{"compound": "Hg₄PbZnS₂Se₄", "space_group": "Cm", "method": "GGA-PBEsol", "formation energy from the elements [eV per atom]": -0.28}
{"compound": "CuBSSe", "space_group": "Cc", "method": "GGA-PBEsol", "remark": "doubtful", "static dielectric constant κ": 10.3}
{"compound": "TiTa₂Si₃C₆", "space_group": "P3m1", "method": "PET-OMat-S (machine-learned potential)", "Hill shear modulus [GPa]": 79.25, "Young's modulus (Voigt–Reuss–Hill average) [GPa]": 208.2, "elastic stiffness constant C11 [GPa]": 335.3, "elastic stiffness constant C12 [GPa]": 100.6, "elastic stiffness constant C13 [GPa]": 110.2, "elastic stiffness constant C33 [GPa]": 367.5}
{"compound": "Ir₂PtPd intermetallic", "space_group": "P4/mmm", "method": "SevenNet-l3i5 (machine-learned potential)", "Hill shear modulus [GPa]": 80.51, "Young's modulus (Voigt–Reuss–Hill average) [GPa]": 219.6, "elastic stiffness constant C11 [GPa]": 422.5, "elastic stiffness constant C12 [GPa]": 157.4, "elastic stiffness constant C13 [GPa]": 222.4, "elastic stiffness constant C33 [GPa]": 373.6}
{"compound": "VPtGa intermetallic", "space_group": "Cmcm", "system": "-4.5% uniaxial strain along [010]", "method": "GGA-PBEsol", "remark": "doubtful", "E_strain [meV atom⁻¹]": 22.38}
{"compound": "Al₂SSeTe", "space_group": "Cm", "method": "r²SCAN", "mean atomic volume [Å³/atom]": 26.8}
{"compound": "2H-strontium nickelate", "system": "+3% uniaxial strain along [1-100]", "method": "HISS", "remark": "doubtful", "electron effective mass m* [mₑ]": 1.34}
{"compound": "ruthenium iridium oxide Ru₂IrO₆", "space_group": "P3̄m1", "method": "GGA-PBEsol", "K0 [GPa]": 318}
{"compound": "NbHfBaNaO₆", "space_group": "F4̄3m", "method": "SevenNet-l3i5+D3(BJ) (machine-learned potential)", "Hill shear modulus [GPa]": 96.31, "Young's modulus (Voigt–Reuss–Hill average) [GPa]": 243.7, "elastic stiffness constant C11 [GPa]": 352.6, "elastic stiffness constant C12 [GPa]": 83.08, "elastic stiffness constant C44 [GPa]": 76.72, "Poisson's ratio (Hill)": 0.265}
{"compound": "VF4", "space_group": "P21/c", "system": "no spin", "method": "rev-vdW-DF2", "mean atomic volume [Å³/atom]": 12.2, "experimental value": "VF4 (P21/c): volume = 12.83 Å³/atom (diffraction)"}
{"compound": "Cd₂OSe", "space_group": "I4̄2d", "system": "at 2 GPa", "method": "r²SCAN", "mean atomic volume [Å³/atom]": 21.2}
{"compound": "IrCuZnGa intermetallic", "space_group": "I4̄m2", "system": "-1.2% biaxial strain in the (001) plane", "method": "LDA", "electronic density of states near the Fermi level (within about 0.2 eV) [states/eV per atom]": 0.314, "mean magnitude of the group velocity on the Fermi surface [10⁵ m/s]": 6.994}